First-principles data

| formula | symmetry | lab value | functional | bulk modulus [GPa] |
|---|---|---|---|---|
| cesium sodium arsenide (Cs₂NaAs) | P6₃/mmc | - | r2SCAN+rVV10 | 14 |
| Am (americium) | Fm3̄m | Am (P63/mmc): bulk modulus 30 GPa | r²SCAN | 24 |
| dhcp Co | P63/mmc | Co (hcp, P63/mmc): bulk modulus 186 GPa | r²SCAN | 223 |
| MgCo2B2 | I4/mmm | - | r²SCAN | 193 |